Calculated properties

SrPb2S3 in P-3m1 by GGA-PBEsol => volume 26.2 Å³ per atom
enargite-type Cu3PS4 by GGA-PBEsol => volume 16.7 Å³ per atom [measured: volume 17.52 Å³/atom (diffraction)]
Cd5S3SeTe in R3m by r2SCAN+D3(BJ)-ATM => volume 27.5 Å³ per atom
CdTe by r²SCAN => volume 35.2 Å³ per atom [measured: volume 34.01 Å³/atom (diffraction)]
BaCuAl6 in P4/mmm by GGA-PBEsol => volume 19.9 Å³ per atom
zinc-blende BeS, (110)-plane biaxial strain: +1% by sX-LDA => volume 14.1 Å³ per atom
AgCdCl3 in C2/m by r²SCAN => volume 24.8 Å³ per atom
CdZn3TeSe3 in Pm by PET-MAD-S 1.6 (machine-learned potential) => volume 25.5 Å³ per atom
MoNb4N5 in P-6m2 by WC => volume 10.6 Å³ per atom
Pb3CdS4 in R-3m by PET-MAD-S 1.6 (machine-learned potential) => volume 25.0 Å³ per atom
NbPt3S8 in P-3m1 by r2SCAN+rVV10 => volume 19.6 Å³ per atom
rock-salt CaO in Fm-3m, +1% biaxial strain in the (110) plane by PET-OMat-S+D3(BJ) (machine-learned potential) => volume 14.0 Å³ per atom [measured: unstrained CaO (Fm-3m): volume 13.92 Å³/atom (300 K, diffraction)]